{"compound": "stannite Ag₂CoSnS₄", "method": "DFT-HSE06", "average volume per atom [Å³/atom]": 23}
{"compound": "tetragonal GaNbO₄", "space_group": "I4̄m2", "system": "in the unit cell of AlNbO₄", "method": "DFT-HSE06", "calculated bandgap energy [eV]": 3.1}
{"compound": "Sc3As2S", "space_group": "P-3m1", "system": "+3.6% biaxial strain in the (0001) plane, other dimensions held", "method": "DFT-HSE06", "density of states within about 0.2 eV of the Fermi energy [states/eV per atom]": 0.271, "E_strained − E_unstrained [meV/atom]": 33.03, "average in-plane stress (tensile positive) [GPa]": 6.978}
{"compound": "tetragonal CaRhAlSi₂", "space_group": "I4̄m2", "method": "DFT-HSE06", "bulk modulus K [GPa]": 115}
{"compound": "tetragonal Mg₂NF", "space_group": "I4₁/amd", "system": "under 20 GPa", "method": "LAK", "average volume per atom [Å³/atom]": 9, "lab value": "Mg2NF (I41/amd) at ambient pressure: volume = 11.00 Å³/atom (diffraction)"}
{"compound": "tetragonal MoZrCrRu", "space_group": "P4mm", "method": "MACE-MPA-0 (machine-learned potential)", "Voigt–Reuss–Hill shear modulus [GPa]": 61.89, "modulus of elasticity (Hill average) [GPa]": 168.2, "stiffness matrix element C11 [GPa]": 296.9, "stiffness matrix element C12 [GPa]": 139.7, "stiffness matrix element C13 [GPa]": 154.9, "stiffness matrix element C33 [GPa]": 294.8}
{"compound": "rhombohedral PbGeSi₈", "space_group": "R3m", "method": "DFT-PBEsol", "remark": "without LO-TO splitting", "ω_max(Γ) [cm⁻¹]": 478}
{"compound": "HfSn2S5Se", "space_group": "Cm", "system": "-3% uniaxial strain along [001]", "method": "evGW0@PBEsol", "calculated E_g (direct) [eV]": 1.729}